DFT results

| Formula | Symmetry | Case | Functional | Remark | Result | measured |
|---|---|---|---|---|---|---|
| B1 LaS(001) surface | - | 17.4 Å film | PBEsol | - | average distance from each atom to its closest neighbor 2.846 Å; slab thickness between the outermost nuclei 14.72 Å; minimum atomic pair distance r_min 2.755 Å | - |
| Ca2NF(11-20) surface | No. 166 | 7.1 Å film | HSE06@PBE | - | CBM depth below vacuum 1.79 eV | - |
| BiTaSe4 | P2/m | - | PBE+D3(BJ) | - | electronic density of states near the Fermi level (within about 0.2 eV) 0.171 states/eV per atom | - |
| Au2ClBr | No. 109 | neutral Cl antisite on the Br site, under -2.4% of biaxial strain in the (001) plane, 32-atom cell | PBE | - | average outward breathing displacement of the defect's nearest neighbours -0.052 Å; largest displacement of a host atom 0.067 Å | - |
| H2NiO2 | No. 164 | 2D sheet, 2 layers | r2SCAN+rVV10 | - | separation of the outermost nuclei along the surface normal 8.418 Å; mean layer spacing 4.469 Å | - |
| GaAlB4As6 | Cm | - | PET-OMat-S (machine-learned potential) | - | V/N 16.9 Å3/atom | - |
| YPt2Si2 | P4/nmm | (100) surface, 4.2 Å film | PBE | - | electronic density of states near the Fermi level (within about 0.2 eV) 0.574 states/eV per atom | - |
| geversite (PtSb2) | - | neutral Sb self-interstitial, 48-atom cell, Sb-rich | PBE | - | E_f 3.94 eV | - |
| 4H-SiC | No. 186 | neutral C monovacancy (site 1 of 2), 32-atom cell, C-rich | PET-MAD-S 1.6 (machine-learned potential) | - | E_f 4.52 eV | - |
| CoCuSi2 | Pmn21 | (010) surface, 10.4 Å film | PW91 | - | electronic density of states near the Fermi level (within about 0.2 eV) 0.425 states/eV per atom | - |
| WMoSe4 | Pmma | sheet, 3 layers | PBE | - | calculated min. direct gap 1.222 eV | bulk WMoSe4 (alloy, P63/mmc): smallest direct gap 1.56 eV (optical absorption at room temperature) |
| SnGeSi4(11-20) surface | No. 156 | 6.1 Å film, hydrogen-capped | r²SCAN | - | VBM depth below vacuum 4.94 eV | - |
| half-Heusler SnInLi(110) surface | No. 216 | 9.4 Å film | PBE | - | work function φ 3.42 eV | - |
| CsLiTeO4 | I-4 | (100) surface, 12.1 Å film | HSE06@PBE | - | calculated E_gap 4.52 eV | - |
| CuBiSeO(100) surface | No. 129 | 7.9 Å film | r²SCAN | - | VBM depth below vacuum 4.40 eV | - |
| MoNb2TiN4(11-20) surface | No. 187 | 4.4 Å film | r²SCAN | - | work function φ 3.46 eV | - |
| CrAgS2 | No. 160 | under -2% of biaxial strain in the (0001) plane | PBEsol | - | calculated largest Eg near the Fermi energy 0.308 eV; calculated E_LUMO − E_HOMO 0.308 eV | - |
| rock-salt InN | Fm-3m | (001) surface, 9.4 Å film | PBE+SOC | - | work function φ 4.19 eV | - |
| TiSi3O8 | No. 10 | neutral Ti monovacancy, 48-atom cell | r²SCAN | doubtful: the moment doesn't fit the electron count, so bands are partly filled on this k-mesh | total magnetization of the cell 2.956 Bohr magnetons; largest on-site spin moment 0.418 Bohr magnetons | - |
| TiHfO4(110) surface | No. 109 | 9.4 Å film | optB88-vdW | doubtful | CBM depth below vacuum 6.65 eV | - |
| YGa3 | P63/mmc | (0001) surface, 4.5 Å film | PBEsol | - | surface energy σ 1.04 J m-2 | - |
| Nb3Ta3C4N2 | No. 6 | - | r²SCAN | - | calculated E_gap 0.00 eV | - |
| SnHfS2Se2 | No. 10 | 2D sheet, 1 layer | PBE+D3(BJ) | - | average distance from each atom to its closest neighbor 2.612 Å; separation of the outermost nuclei along the surface normal 3.252 Å; unit cell dimension a 3.687 Å; lattice parameter b 6.536 Å | - |
| antiperovskite Mn3GaC | Pm-3m | - | PBE | - | unit cell dimension a 3.816 Å; calculated density 7.369 g/cm^3; average distance from each atom to its closest neighbor 2.066 Å; avg. distance from Ga to its 12 NNs 2.698 Å | a = 3.891 Å (polycrystal, X-ray diffraction) |
| ScInO3(100) surface | No. 12 | 17.2 Å film | LDA | - | CBM depth below vacuum 4.54 eV | - |
| InBr3 | C2/m | sheet, 1 layer | r2SCAN+D3(BJ) | - | average distance from each atom to its closest neighbor 2.694 Å; separation of the outermost nuclei along the surface normal 3.112 Å; unit cell dimension a 6.761 Å | - |
| β-Ge3N4(0001) surface | - | 4.6 Å film | LDA | doubtful: it includes the strain energy of another functional's geometry | surface energy σ 2.38 J m-2 | - |
| TaWGeSi3 | Amm2 | - | PBEsol | - | V/N 14.3 Å3/atom | - |
| CuSc | No. 166 | - | PET-MAD-S 1.6 (machine-learned potential) | - | V/N 17.1 Å3/atom | CuSc (Pm-3m): volume 17.26 Å³/atom (diffraction) |
| InBNSb(11-20) surface | No. 156 | 3.6 Å film | PBEsol | - | average distance from each atom to its closest neighbor 1.776 Å; slab thickness between the outermost nuclei 2.767 Å; minimum atomic pair distance r_min 1.374 Å | - |
| Os | No. 194 | Ir at a substitutional site, 1 in 36 | r²SCAN | - | electronic density of states near the Fermi level (within about 0.4 eV) 0.565 states/eV per atom | - |
| PdRbCsBr3Cl3 | No. 5 | - | r²SCAN | doubtful | electron effective mass m* 0.66 m0 | - |